PBEsol gives Sr2AuP (No. 225) a theoretical smallest direct gap of 0.894 eV. As measured, Cu (Fm-3m) has a volume of 11.81 Å³/atom (diffraction). EAM (force field) predicts that fcc copper has a volume of 11.8 Å³ per atom. r2SCAN gives ZnMoN2 (No. 186) (biaxially strained by +3% in the (10-10) plane) a density of states within about 0.2 eV of the Fermi level of 0.032 states/eV per atom, an energy relative to the unstrained cell of 32.58 meV/atom and a mean in-plane stress, positive in tension of 15.59 GPa. PBEsol predicts that YZrZn4 (F-43m) (remark: without LO-TO splitting) has a highest zone-center phonon frequency of 242 cm⁻¹.